Simulation summary

Within HSE06 hybrid DFT, Br3 Cd1 Tl1 in No. 62 is found to have a unit cell dimension a of 9.688 Å, a unit-cell edge length b of 4.187 Å, a unit-cell edge length c of 15.62 Å, a mass density of 5.832 g/cm³, a mean nearest-neighbour distance of 2.863 Å and a shortest interatomic distance of 2.688 Å. When it is measured, a = 9.379, b = 4.13, c = 15.419 Å (diffraction, on the paper's own axes).
Pb substituting for Ag in Co2AgAl in P-6m2 (1 in 9) was studied in DFT (PBEsol), where its unit cell dimension a equals 2.695 Å, its unit-cell edge length c equals 8.206 Å, its doped-site bond distance d_avg, averaged over the 12 nearest neighbours equals 2.743 Å and its per-atom volume change ΔV/V_0 equals 1.772 %.